Computed values

When I substituting for Se (site 1 of 2) in TaSe2 (Cm) (1 in 24) is calculated with rVV10, the density of states within about 0.4 eV of the Fermi energy is 0.584 states/eV per atom. When the (010) surface of TiMo3 (P21/m) (8.8 Å film) is calculated with DFT-r2SCAN, the surface energy per unit area is 2.73 J m-2. When the orthorhombic TaNbNi (010) surface (Fddd) (6.3-Å-thick slab) is calculated with DFT-r2SCAN, the density of states within about 0.2 eV of the Fermi energy is 1.129 states/eV per atom. We ran SevenNet-l3i5 (machine-learned potential) on hexagonal Ti₄AuAsN₂ (P6̄m2) and found that its elastic stiffness constant C44 is 53.56 GPa, its Hill-averaged Poisson ratio is 0.324, its speed of sound (longitudinal, polycrystalline) is 5.328 km s⁻¹, its transverse sound velocity v_t of the polycrystalline aggregate is 2.720 km s⁻¹ and its Debye temperature from elastic wave velocities is 382.2 K. We ran DFT-r2SCAN on monoclinic La₂YBiTe₂ (C2) and found that its average volume per atom is 33.5 Å³ per atom. When orthorhombic LiCd₂La₃Pd₃ (Amm2) is calculated with DFT-PBEsol, the average volume per atom is 22.7 Å³ per atom. When Tl at the Ga position (Tl_Ga) in tetragonal Mg₆ZnGa (I4/mmm) (1 in every 5 substituted) is calculated with r²SCAN-L (remark: doubtful: it includes the strain energy of another functional's geometry), the energy of substitution is 0.60 eV. When Hf at the Ca position (Hf_Ca) in ilmenite-type CaSnO₃ (1 in every 6 substituted) is calculated with DFT-PBEsol, the calculated maximum bandgap in the neighbourhood of the Fermi energy is 1.181 eV and the calculated ε(lowest unoccupied) − ε(highest occupied) is 0.406 eV. Measurements on undoped CaSnO3 (R-3) find a band gap of 4.4 eV (powder, optical absorption). When tetragonal Pt₂CuAl (P4/mmm) is calculated with SCAN, the density of states within about 0.4 eV of the Fermi energy is 0.208 states/eV per atom. We ran MACE-MPA-0 (machine-learned potential) on cubic TiVMoCo (F4̄3m) and found that its speed of sound (longitudinal, polycrystalline) is 6.166 km s⁻¹, its transverse sound velocity v_t of the polycrystalline aggregate is 3.086 km s⁻¹ and its Debye temperature from elastic wave velocities is 430.3 K. We ran DFT-r2SCAN on In substituting for Si in chalcopyrite ZnSiAs2 (I-42d) (1 in 8) and found that its energy of substitution is 0.49 eV. We ran BEEF-vdW on the tetragonal Mn₄RhCo₃ (100) surface (I4/mmm) (4.0-Å-thick slab) (remark: doubtful: it includes the strain energy of another functional's geometry) and found that its surface energy per unit area is 2.25 J m-2. When Mo at the Cr position (Mo_Cr) in quaternary Heusler CrFeCoGa (F4̄3m) (1 in every 8 substituted) is calculated with DFT-PBEsol, the energy of substitution is 0.02 eV. We ran DFT-PBEsol on monoclinic SrRuSi₂ (P2₁/m) and found that its bulk modulus B is 108 GPa. When the hexagonal Sc₂N (112̄0) surface (P6₃mc) (4.8-Å-thick slab) is calculated with HISS, the density of states within about 0.2 eV of the Fermi energy is 0.568 states/eV per atom. When monoclinic Pb₂TeO₅ (C2/m) is calculated with DFT-r2SCAN, the mass per unit volume is 7.331 g cm⁻³, the mean NN distance is 2.009 Å, the length of lattice vector b is 5.839 Å, the c-axis lattice parameter is 7.382 Å, the interaxial angle β in the conventional cell is 112.7 degrees and the Te–neighbour distance averaged over the 4 closest atoms is 1.825 Å. In the lab, Pb2TeO5 (ottoite, C2/c) shows a density of 8.806 g/cm³ (calculated from X-ray cell). We ran DFT-PBEsol on Bi substituting for Si in HfWSi (Pnma) (1 in 8) and found that its energy of substitution is 3.79 eV. We ran PBEsol0 on M-carbon (C) (C2/m) and found that its calculated maximum bandgap in the neighbourhood of the Fermi energy is 5.413 eV and its calculated ε(lowest unoccupied) − ε(highest occupied) is 5.413 eV. Measurements on C (phase not stated) find a band gap of 5.33 eV (insulating carbon (diamond)). We ran DFT (LDA) on a (11-20) film of SrAgCu (about 11 Å thick) and found that its work function Φ is 3.45 eV. We ran PET-OMat-S+D3(BJ) (machine-learned potential) on Sn2TeS6 (P-31m) (remark: without LO-TO splitting) and found that its highest phonon wavenumber at q = 0 (without LO–TO splitting) is 326 cm^-1. We ran DFT-r2SCAN on a neutral vacancy on the Rh sublattice (V_Rh) in Ti2Ni-type Hf₂Rh (supercell size: 24 atoms) and found that its mean outward displacement of first-shell atoms from the defect site is -0.197 Å and its maximum host-atom displacement is 0.370 Å. When the hexagonal Zr₄SnC₂Se (112̄0) surface (P6̄m2) (5.1-Å-thick slab) is calculated with DFT-r2SCAN, the work function Φ is 3.40 eV. When the tetragonal Ag₅Al₂ (110) surface (I4/mmm) (6.5-Å-thick slab) is calculated with HSEsol (remark: doubtful: it includes the strain energy of another functional's geometry), the surface energy per unit area is 1.08 J m-2. When As at the Nb position (As_Nb) in A15 Nb₃Te (8.33% As-doped) is calculated with DFT-r2SCAN, the density of states within about 0.4 eV of the Fermi energy is 0.555 states/eV per atom. When a neutral Sb-on-Au antisite in AuInSb (F-43m) (48-atom cell) is calculated with DFT-PBEsol, the density of states within about 0.4 eV of the Fermi energy is 0.487 states/eV per atom. When the tetragonal Ta₄Ru (100) surface (I4/m) (3.6-Å-thick slab) is calculated with r²SCAN+D3(BJ), the density of states within about 0.2 eV of the Fermi energy is 0.940 states/eV per atom. When Sn at the Sb position (Sn_Sb) (site 4 of 4) in tetragonal Ga₅Al₂Sb₇ (I4̄m2) (7.14% Sn-doped) is calculated with BLYP (remark: doubtful), the M_tot per cell is 0.403 Bohr magnetons and the highest spin magnetic moment among all atomic sites is 0.098 Bohr magnetons. When a 2D form of monoclinic TlGeF₂Br (P2₁/m) (2L) is calculated with rVV10, the valence band maximum below the vacuum level is 5.86 eV. When Y2Pt2In3 (C2/m) is calculated with r²SCAN+SOC, the average volume per atom is 22.1 Å³ per atom. We ran MS1 on orthorhombic W₃Mo₃Al₂ (Pmm2) and found that its formation enthalpy is -0.15 eV atom⁻¹. We ran DFT-PBEsol on monoclinic CsLiPbSe₂ (C2/m) (remark: without LO-TO splitting) and found that its highest phonon wavenumber at q = 0 (without LO–TO splitting) is 334 cm^-1. We ran DFT-r2SCAN on Mn at the Ru position (Mn_Ru) in orthorhombic Mg₂RuH₄ (Cmcm) (1 in every 8 substituted) and found that its energy of substitution is 1.75 eV.